Q: What does DFT (PBEsol) give for wurtzite AlAs (P63mc, No. 186) (lattice parameters set to GaAs values)?
A: The elastic constant C33 is 151.5 GPa, the elastic constant C44 is 30.70 GPa, the ν_VRH is 0.285, the longitudinal wave velocity of the polycrystalline aggregate is 5.821 km/s, the polycrystalline shear wave velocity is 3.192 km/s and the Debye temperature from elastic wave velocities is 374.4 K.
As measured, unstrained AlAs (F-43m) has a longitudinal speed of sound of 5.7 km/s (approximate, derived from GaAs/AlAs superlattice line frequencies with elastic model, along growth axis, Raman folded acoustic phonons). As measured, unstrained AlAs (sphalerite, F-43m) has a Debye temperature of 400 K. As measured, unstrained AlAs (zincblende, F-43m) has a Poisson's ratio of 0.26.

Q: What does PBE+D4 give for Se (P3121, No. 152)?
A: The elastic constant C33 is 100.6 GPa, the elastic constant C44 is 40.57 GPa, the ν_VRH is 0.212, the longitudinal wave velocity of the polycrystalline aggregate is 3.282 km/s, the polycrystalline shear wave velocity is 1.983 km/s and the Debye temperature from elastic wave velocities is 225.4 K.
In the lab, it shows a C33 of 74.1 GPa (hexagonal, single crystal, 300 K), a C44 of 14.9 GPa (hexagonal, single crystal, 300 K), a Poisson's ratio of 0.27 (from measured elastic constants, ultrasonic), a longitudinal speed of sound of 3350 m/s (293 K) and a Debye temperature of 150 K (hexagonal, low-temperature value). In the lab, Se (amorphous) shows a transverse speed of sound of 0.96 km/s (290 K).

Task: estimate the r2SCAN meta-GGA result for AlSc2N3 (P-3m1).
Answer: elastic constant C33 504.7 GPa, elastic constant C44 149.5 GPa, ν_VRH 0.217, longitudinal wave velocity of the polycrystalline aggregate 10.19 km/s, polycrystalline shear wave velocity 6.127 km/s and Debye temperature from elastic wave velocities 924.5 K

Task: estimate the vdW-DF-cx result for Mg2PI (R3m).
Answer: elastic constant C33 35.33 GPa, elastic constant C44 3.34 GPa and ν_VRH 0.357

Q: What does WC give for tetragonal HfO2?
A: The elastic constant C33 is 332.9 GPa, the elastic constant C44 is 18.47 GPa and the ν_VRH is 0.357.
When HfO2 (phase not stated) is measured, the Poisson's ratio is 0.2.

Q: What does DFT-LDA give for ordered Cs0.25Rb0.75I0.5Br0.5 (I4/mmm, No. 139)?
A: The elastic constant C33 is 42.39 GPa, the elastic constant C44 is 2.75 GPa, the ν_VRH is 0.319, the longitudinal wave velocity of the polycrystalline aggregate is 2.553 km/s, the polycrystalline shear wave velocity is 1.315 km/s and the Debye temperature from elastic wave velocities is 124.8 K.

Task: estimate the r2SCAN meta-GGA result for the In-La compound In3La (Pm-3m, No. 221).
Answer: elastic constant C33 92.82 GPa, elastic constant C44 32.88 GPa, ν_VRH 0.262, longitudinal wave velocity of the polycrystalline aggregate 3.605 km/s, polycrystalline shear wave velocity 2.049 km/s and Debye temperature from elastic wave velocities 225.8 K
In experiments on it, the Debye temperature is 194 K (calorimetric, specific heat at 1.5-4.2 K).

Q: What does DFT (PBEsol) give for Ta3CP2 (R32)?
A: The elastic constant C33 is 444.7 GPa and the elastic constant C44 is 151.5 GPa.